{"compound": "fcc Co", "method": "PBEsol", "density of electronic states g(E) within roughly 0.2 eV on either side of the Fermi level [states/eV per atom]": 1.127, "average band velocity magnitude at EF [10⁵ m/s]": 3.792, "electron spin polarization in an energy window around EF [%]": -73.75, "largest local magnetic moment (spin contribution) [Bohr magnetons]": 1.701, "measured": "Co (cubic close-packed (fcc), nanocrystalline, Fm-3m): ordered moment = 1.8 μB (film, 21.6 nm, for Co, 300 K, SQUID magnetometry)"}
{"compound": "LaPtGaN", "space_group": "P4/nmm", "system": "+2.4% uniaxial strain along [100]", "method": "PBEsol", "density of electronic states g(E) within roughly 0.2 eV on either side of the Fermi level [states/eV per atom]": 0.333, "total energy per atom referenced to zero strain [meV/atom]": 2.455, "σ (uniaxial, tension positive) [GPa]": 2.082}
{"compound": "Ti4CrN5", "space_group": "R-3m, #166", "system": "on the lattice of Hf4CrN5", "method": "r²SCAN", "density of electronic states g(E) within roughly 0.2 eV on either side of the Fermi level [states/eV per atom]": 0.464, "electron spin polarization in an energy window around EF [%]": -0.35, "largest local magnetic moment (spin contribution) [Bohr magnetons]": 2.879}
{"compound": "delafossite PdCoO2", "space_group": "R-3m, #166", "method": "LDA", "density of electronic states g(E) within roughly 0.2 eV on either side of the Fermi level [states/eV per atom]": 0.210, "average band velocity magnitude at EF [10⁵ m/s]": 4.191}
{"compound": "YScTi2V2Ir4", "space_group": "C222, #21", "system": "-3% biaxial strain in the (001) plane", "method": "MVS", "density of electronic states g(E) within roughly 0.2 eV on either side of the Fermi level [states/eV per atom]": 0.606}
{"compound": "NbPt2Se4Te2", "space_group": "Cm, #8", "method": "EV93", "density of electronic states g(E) within roughly 0.2 eV on either side of the Fermi level [states/eV per atom]": 0.468}
{"compound": "HfPd4Al3", "space_group": "R-3m, #166", "method": "LDA", "density of electronic states g(E) within roughly 0.2 eV on either side of the Fermi level [states/eV per atom]": 0.478}
{"compound": "VRh", "space_group": "P4/mmm", "system": "+1.12% shear strain between [110] and [001]", "method": "HSE06", "density of electronic states g(E) within roughly 0.2 eV on either side of the Fermi level [states/eV per atom]": 0.774, "average band velocity magnitude at EF [10⁵ m/s]": 5.991, "total energy per atom referenced to zero strain [meV/atom]": 0.732, "shear stress τ [GPa]": 1.463}